Task: estimate the r2SCAN+rVV10 result for Cs$_{5}$As$_{6}$F in P-6m2, #187.
Answer: bulk modulus K 15 GPa

Q: What does r2SCAN+U give for TiPtO$_{4}$ in I4$_{1}$md, #109?
A: The bulk modulus K is 247 GPa.

Task: estimate the r2SCAN+rVV10 result for Na2Sn2O3 in I213.
Answer: bulk modulus K 37 GPa

Task: estimate the r2SCAN+U result for CrMg$_{2}$Na$_{4}$SiO$_{8}$ in P1, #1.
Answer: bulk modulus K 76 GPa

Task: estimate the r2SCAN result for YHf2N in P63/mmc.
Answer: bulk modulus K 107 GPa

Task: estimate the r2SCAN result for AlRu$_{2}$Si in Fm-3m, #225.
Answer: bulk modulus K 259 GPa

Task: estimate the r2SCAN result for MoAlP in P4/nmm.
Answer: bulk modulus K 184 GPa

Q: What does r2SCAN+rVV10 give for SnGa$_{2}$Se$_{3}$ in P6$_{3}$mc, #186?
A: The bulk modulus K is 26 GPa.

Task: estimate the r2SCAN result for Mg2MnAu3Sb3 in I-4m2.
Answer: bulk modulus K 82 GPa

Task: estimate the r2SCAN result for IrOs$_{2}$W in Cmcm, #63.
Answer: bulk modulus K 391 GPa

Task: estimate the r2SCAN+rVV10 result for LiAsSe2 in Cc.
Answer: bulk modulus K 25 GPa

Q: What does r2SCAN+U give for nickel tantalate (NiTa$_{2}$O$_{6}$) in Pbcn, #60?
A: The bulk modulus K is 172 GPa.

Task: estimate the r2SCAN result for Ti$_{5}$O$_{4}$N$_{3}$ in C2/m, #12.
Answer: bulk modulus K 217 GPa

Q: What does r2SCAN give for Sn2S in Imma?
A: The bulk modulus K is 24 GPa.

Q: What does r2SCAN give for Ti$_{2}$LuLiO$_{6}$ in Pnma, #62?
A: The bulk modulus K is 194 GPa.

Task: estimate the r2SCAN result for W$_{2}$Hf$_{2}$Ba$_{5}$O$_{15}$ in P-3m1, #164.
Answer: bulk modulus K 128 GPa

Q: What does r2SCAN give for MnGa2Ge in P42/mnm?
A: The bulk modulus K is 82 GPa.

Task: estimate the r2SCAN result for OsThSb$_{3}$ in Pbcm, #57.
Answer: bulk modulus K 107 GPa

Q: What does r2SCAN+rVV10 give for tin(II) selenide (SnSe) in R-3m, #166?
A: The bulk modulus K is 28 GPa.
As measured, SnSe (alpha-SnSe, GeS type, orthorhombic Pnma) has a bulk modulus of 31.1 GPa (synchrotron powder XRD in DAC).

Q: What does r2SCAN give for Ga$_{9}$AuPt$_{8}$Ta$_{8}$Hf in P31m, #157?
A: The bulk modulus K is 186 GPa.

Task: estimate the r2SCAN result for InMg$_{2}$B$_{2}$ in P-6m2, #187.
Answer: bulk modulus K 91 GPa

Task: estimate the r2SCAN result for RaN4 in Pnma.
Answer: bulk modulus K 31 GPa

Task: estimate the r2SCAN result for Ca$_{3}$Li$_{4}$O$_{5}$ in R-3m, #166.
Answer: bulk modulus K 103 GPa

Task: estimate the r2SCAN result for In$_{2}$Nb$_{3}$ZrC$_{2}$ in P3m1, #156.
Answer: bulk modulus K 159 GPa

Q: What does r2SCAN give for gamma-silver monoiodide?
A: The bulk modulus K is 29 GPa.
Measurements on AgI (F-43m) find a bulk modulus of 24.3 GPa (cubic ZnS type, mean cation polyhedral modulus, equals crystal's by symmetry).

Q: What does r2SCAN give for AlNa$_{5}$KAs$_{3}$ in P-1, #2?
A: The bulk modulus K is 25 GPa.

Q: What does r2SCAN+D4 give for Sb$_{4}$As$_{2}$Te$_{3}$ in C2, #5?
A: The bulk modulus K is 34 GPa.

Task: estimate the r2SCAN result for RuBe3 in P21/c.
Answer: bulk modulus K 190 GPa

Task: estimate the r2SCAN+rVV10 result for In$_{2}$Ni$_{3}$Se in P-6m2, #187.
Answer: bulk modulus K 119 GPa

Task: estimate the r2SCAN result for InNb3S6 in P6322.
Answer: bulk modulus K 45 GPa

Q: What does r2SCAN give for CeCaP$_{2}$ in I4$_{1}$/amd, #141?
A: The bulk modulus K is 71 GPa.

Q: What does r2SCAN give for Re$_{2}$NbTa in Fm-3m, #225?
A: The bulk modulus K is 288 GPa.